Computed values

- TiZnTe4 in P2/m: r2SCAN+rVV10 (remark: doubtful: it includes the strain energy of another functional's geometry) ΔEf -0.4 eV atom⁻¹
- diamond-cubic Ge in Fd-3m: CHGNet 0.3.0 (machine-learned potential) (remark: without LO-TO splitting) highest-frequency Γ mode without LO–TO splitting 157 cm^-1 [expt.: highest zone-centre phonon = 301 cm⁻¹ (Raman spectroscopy)]
- ordered Sn0.3Si0.7 in R3m: MACE-MPA-0 (machine-learned potential) (remark: without LO-TO splitting) highest-frequency Γ mode without LO–TO splitting 412 cm^-1
- ordered Sn0.5Ge0.5Te in R-3m: LDA volume per atom 28 Å3/atom
- ZrMo2O8, 2D sheet, biaxial strain ε∥ = +1%: PBE+D2 E_vac − E_CBM 5.5 eV
- Mn2PCl in P3m1: PBE (remark: not the ground state) magnetization M 1.5 μB per atom
- CrMoN2 in P-3m1: PBE (remark: doubtful) elastic constant C13 208.4 GPa, elastic constant C33 778.6 GPa, elastic constant C44 256.2 GPa, νH 0.228, longitudinal acoustic velocity (polycrystalline average) 9.034 km s⁻¹, transverse acoustic velocity vT in polycrystalline form 5.360 km s⁻¹
- Na2Ag2SeTe in P4mm: PET-MAD-S 1.6 (machine-learned potential) ΔEf -0.7 eV atom⁻¹
- Li3Ag3Sn2 in R3m, uniaxial strain ε = -1% along [1-100]: r²SCAN unit-cell edge length c 22.79 Å, theoretical density 6.798 g/cm³, avg. NN distance rNN 2.816 Å, shortest Sn–neighbor distance in the first coordination shell 2.799 Å, longest Sn–neighbour distance in the first coordination sphere 3.346 Å, mean ε_trans 0.484 %
- Mo2C in Fd-3m: PBEsol volume per atom 12 Å3/atom
- ZnNiTe2 in P-3m1: PBEsol lowest zone-center optical phonon frequency (negative if imaginary) 86.71 cm^-1
- C15 HfNi2: PBEsol density of states within about 0.2 eV of the Fermi energy 0.634 states/eV per atom
- Fe2Te3O9 in P6_3/m: PBE+U ΔEf -1.6 eV atom⁻¹
- ordered Ga1.5Al0.5O3 in Cm, at a pressure of 6 GPa: PBEsol volume per atom 10 Å3/atom
- HfNiGe in F-43m: r²SCAN hole effective mass (harmonic mean over directions) 0.481 mₑ, polycrystalline shear modulus in the Voigt-Reuss-Hill approximation 93.21 GPa, isotropic Young's modulus in the Voigt–Reuss–Hill (VRH) scheme 234.0 GPa, elastic constant C11 277.5 GPa, elastic constant C12 99.95 GPa
- Ti2Nb3CrN6 in P3m1: PET-OMat-S (machine-learned potential) compression modulus 255 GPa
- HfSiC2 in P3m1: PET-OMat-S (machine-learned potential) elastic constant C44 16.76 GPa, νH 0.359
- Fe2Ni in Fd-3m: MEAM (force field) structural energy difference relative to the I4/mmm form 313.7 meV/atom
- spinel Sn3N4 in Fd-3m: PBE (remark: doubtful) hole effective mass (harmonic mean over directions) 0.818 mₑ
- ScNbO4 in Cmmm: GW (G₀W₀@LDA) theoretical band gap 3.6 eV [expt.: ScNbO4 (monoclinic wolframite-type, P2/c): band gap = 4.8 eV (powder, UV-vis diffuse reflectance)]
- Sc2AlN3 in P-3m1, uniaxial strain ε = +3% along [1-100]: GW (G₀W₀@PBE) theoretical band gap 1.4 eV
- Mo2Ru2CP3 in P3m1: PET-MAD-S 1.6 (machine-learned potential) volume per atom 13 Å3/atom
- GaAl2As3 in I-4m2: PET-OMat-S (machine-learned potential) polycrystalline shear modulus in the Voigt-Reuss-Hill approximation 39.66 GPa, isotropic Young's modulus in the Voigt–Reuss–Hill (VRH) scheme 98.68 GPa
- CuInNCl in R3m: LDA (remark: doubtful) density of states within about 0.2 eV of the Fermi energy 0.107 states/eV per atom
- BaMnSb2 in I4/mmm, uniaxial strain ε = -0.75% along [001]: HSE03 magnetization M 0.0 μB per atom
- tetragonal LiInO2, +1.5% isotropic strain within the (001) plane: PBEsol+D3(BJ) strain energy 4.345 meV/atom, mean in-plane stress σ∥ (positive = tensile) 3.757 GPa
- ZrTaTi2Si4 in Pmmm, at 6 GPa: PBE density of states within about 0.2 eV of the Fermi energy 0.502 states/eV per atom
- CsBa2AsBr2 in P-6m2, -0.75% isotropic strain within the (0001) plane: PBEsol volume per atom 39 Å3/atom
- WSeS, 2D sheet, uniaxial strain of +2.25% parallel to the shortest primitive vector: HSE06@PBE (remark: doubtful) ionization potential 5.4 eV
- Ba2MnSnO6 in P-3m1, uniaxial strain ∥ [0001]: +1%, transverse dimensions constant: PBE avg. NN distance rNN 2.140 Å, shortest Sn–neighbor distance in the first coordination shell 2.113 Å, longest Sn–neighbour distance in the first coordination sphere 2.113 Å
- Be2AsI in P3m1: PBE+D3(BJ) hole effective mass (harmonic mean over directions) 0.418 mₑ, polycrystalline shear modulus in the Voigt-Reuss-Hill approximation 23.15 GPa, isotropic Young's modulus in the Voigt–Reuss–Hill (VRH) scheme 57.69 GPa, elastic constant C11 130.7 GPa, elastic constant C12 42.79 GPa
- In4Al2P5As in Pmm2: PBEsol (remark: without LO-TO splitting) highest-frequency Γ mode without LO–TO splitting 413 cm^-1